YHgPb (P63mc) by PBEsol -> bulk modulus K 60 GPa
Ba2WGaO6 (Fm-3m) by r²SCAN -> formation energy -2.64 eV atom⁻¹
Ba2BiTaO6 (C2/m), -0.75% uniaxial strain along [001] by PBEsol -> volume per atom 15.5 Å^3/atom
MgHg2Be2Te5 (R3m), 4 GPa by r²SCAN -> theoretical Eg^dir 1.101 eV
C4H10N2O4 (P2_12_12_1), -0.5% isotropic strain within the (001) plane by rVV10 -> volume per atom 7.9 Å^3/atom; vs measured: unstrained C4H10N2O4 (P212121): volume 8.11 Å³/atom (diffraction)
Ti7FeN2 (Fm-3m) by r²SCAN (remark: not the ground state) -> calculated density 4.969 g cm⁻³, average nearest-neighbour interatomic distance 2.231 Å, cell parameter a 8.243 Å, mean distance d_avg of the 12 nearest atoms from the Fe site 2.914 Å
Pt4NiCu5 (P4/mmm), (001) biaxial strain, ε∥ = +2%, ε⊥ = 0 by TM -> magnetic moment per atom 0.06 μ_B/atom
In3SiN (Cmcm) by MACE-MPA-0 (machine-learned potential) -> volume per atom 19.2 Å^3/atom
HfTi2GeO8 (Cmmm) by MACE-MPA-0 (machine-learned potential) -> Hill shear modulus 104.0 GPa, VRH Young's modulus 265.5 GPa, ν_VRH 0.276, longitudinal sound velocity vl (polycrystalline) 7.477 km/s, polycrystalline shear wave velocity 4.158 km/s, ΘD (elastic) 621.4 K
SrPbHf2O6 (Pmma), Pmma-type order, 67% pairs of dissimilar atoms by TPSS (remark: doubtful: it includes the strain energy of another functional's geometry) -> formation energy -3.04 eV atom⁻¹
Mo5S6 (P-31c) by PBEsol -> calculated density 6.789 g cm⁻³, average nearest-neighbour interatomic distance 2.391 Å, cell parameter a 5.529 Å, c 12.42 Å, mean distance d_avg of the 6 nearest atoms from the Mo site 2.429 Å
V3GeSi5 (I4mm), at the lattice parameters of W3GeSi5 by r²SCAN -> density of states N(E) averaged over approximately EF ± 0.2 eV 0.413 states/eV per atom
NbV5 (Cmmm) by HSE06 -> formation energy 0.04 eV atom⁻¹
Sr2Pd3CuBi4 (P-4m2) by PET-MAD-S 1.6 (machine-learned potential) -> volume per atom 25.3 Å^3/atom
TaIrCoZn (F-43m) by RPA@PBEsol (remark: doubtful: it includes the strain energy of another functional's geometry) -> formation energy -0.38 eV atom⁻¹
TaNbNi2Si2 (Pmn2_1) by HISS -> theoretical energy gap 0.00 eV
Zn4P6N12S (I-43m), -3% uniaxial strain along [111] by PET-OMAD-S+D3(BJ) (machine-learned potential) -> strain energy Es 7.795 meV per atom, uniaxial stress (tension positive) -6.893 GPa
KLaTi2O6 (Amm2) by SCAN -> formation energy -3.45 eV atom⁻¹
aluminum selenide (Pna2_1), 6 GPa by evGW0@PBEsol -> theoretical Eg^dir 1.596 eV; vs measured: Al2Se3 (wurtzite, P63mc) at ambient pressure: band gap 3.1 eV (298 K)
In5N2Sb3 (Imm2) by PBEsol -> volume per atom 23.0 Å^3/atom
CuAl2PS2 (I-4m2) by PBEsol -> formation energy -0.73 eV atom⁻¹
Nb2Pt2S6TeSe (Cm) by mTASK -> density of states N(E) averaged over approximately EF ± 0.4 eV 0.321 states/eV per atom
HgInTeI (P3m1), -0.8% isotropic strain within the (0001) plane by HSE06+D3 -> cell parameter a 4.303 Å, c 9.240 Å, calculated density 6.388 g cm⁻³, average nearest-neighbour interatomic distance 2.793 Å, shortest In nearest-neighbour distance 2.668 Å, d_max from In to its first coordination shell 2.829 Å
TiSn3SSe7 (Pm) by r²SCAN+D3(BJ) -> volume per atom 24.9 Å^3/atom